Calculated properties

C2 Pb1 Si5 (Amm2, no. 38) | PET-OMAD-S (machine-learned potential) | ΔH_f: 0.45 eV/atom
Si2 Ta1 Ti2 (P4/mbm, no. 127) | DFT-r2SCAN | ΔH_f: -0.80 eV/atom
Ta2WMoP4 (P-6m2) | rSCAN (remark: doubtful: it includes the strain energy of another functional's geometry) | ΔH_f: -0.80 eV/atom
NbWIr2 (Pmmm) | AM05 | ΔH_f: -0.41 eV/atom
K2MgSiTe4 (I-4) | WC | ΔH_f: -0.69 eV/atom
AgIn2SbS2 (I-4m2) | DFT-PBEsol | ΔH_f: -0.24 eV/atom
Al2 In3 N2 Sb3 (R3m, no. 160) | DFT-PBEsol | ΔH_f: 0.13 eV/atom
Ca1 Cu2 Ge2 Sc1 (P-3m1, no. 164) | DFT-HSE06 | ΔH_f: -0.61 eV/atom
Ca2 N2 Sr1 (P-3m1, no. 164) | RPA@r2SCAN | ΔH_f: -0.72 eV/atom
Al1 F6 Rb2 (P-3m1, no. 164) | SevenNet-l3i5 (machine-learned potential) | ΔH_f: -2.92 eV/atom
Cu1 Ti4 Zr1 (P4/mmm, no. 123) | DFT-r2SCAN | ΔH_f: -0.02 eV/atom
LiAuO2 (C2/m) | DFT-HSE06 | ΔH_f: -0.80 eV/atom
Au1 Ga3 Sc2 (P3m1, no. 156) | OFR2 | ΔH_f: -0.71 eV/atom
In3Ga2B2P7 (R3m) | N12 (remark: doubtful: it includes the strain energy of another functional's geometry) | ΔH_f: -0.01 eV/atom
Ca1 F2 (Fm-3m, no. 225) | DFT-PBEsol | ΔH_f: -3.96 eV/atom [experiment: formation enthalpy -1215 kJ/mol (298.15 K)]
Ta3RhPt2 (P4/mmm) | DFT-PBEsol | ΔH_f: -0.60 eV/atom
Pt3Al (I4/mcm) | r2SCAN+SOC | ΔH_f: -0.70 eV/atom [experiment: Pt3Al (P4/mbm): formation enthalpy -0.7255 eV/atom (quoted from the de Boer 1988 and Pretorius 1991 compilations)]
Cd2 Hg1 S1 Te2 (I-4m2, no. 119) | DFT-PBEsol | ΔH_f: -0.36 eV/atom
GaAlBAs3 (Imm2) | PBEsol+D3(BJ)-ATM | ΔH_f: -0.06 eV/atom
Al1 Ge1 La1 (P-6m2, no. 187) | WC | ΔH_f: -0.72 eV/atom
C4 Hf1 Si2 Ti1 (P3m1, no. 156) | MS0 | ΔH_f: -0.03 eV/atom
Mg2 S2 Se1 Zn1 (Cmc2₁, no. 36) | DFT-r2SCAN | ΔH_f: -1.38 eV/atom
Hf1 N2 Zr1 (Pmmn, no. 59) | DFT-r2SCAN | ΔH_f: -1.92 eV/atom
Cd2SrO3 (P-3m1) | DFT-PBEsol | ΔH_f: -1.65 eV/atom
InGa4AsSb4 (R3m) | AM05 (remark: doubtful: it includes the strain energy of another functional's geometry) | ΔH_f: -0.13 eV/atom
Ba1 Cd1 O6 Pt2 (Amm2, no. 38) | DFT (LDA) (remark: doubtful: it includes the strain energy of another functional's geometry) | ΔH_f: -1.41 eV/atom
Ti2TaMo3 (Cmmm) | DFT-HSE06 | ΔH_f: -0.02 eV/atom
Al4 Rh1 Si2 Sr1 (P4/mmm, no. 123) | DFT-r2SCAN | ΔH_f: -0.58 eV/atom
N4 Ti3 (Pnma, no. 62) | DFT-r2SCAN | ΔH_f: -1.59 eV/atom
Al2 As1 Bi3 Ga2 (P3m1, no. 156) | PET-OMat-S (machine-learned potential) | ΔH_f: 0.03 eV/atom
Mg1 O2 Sr1 (P4/mmm, no. 123) | RPA@r2SCAN | ΔH_f: -2.67 eV/atom
Ge3 Mn4 Sn1 Sr4 (I4mm, no. 107) | DFT-r2SCAN (remark: not the ground state; doubtful) | ΔH_f: -0.48 eV/atom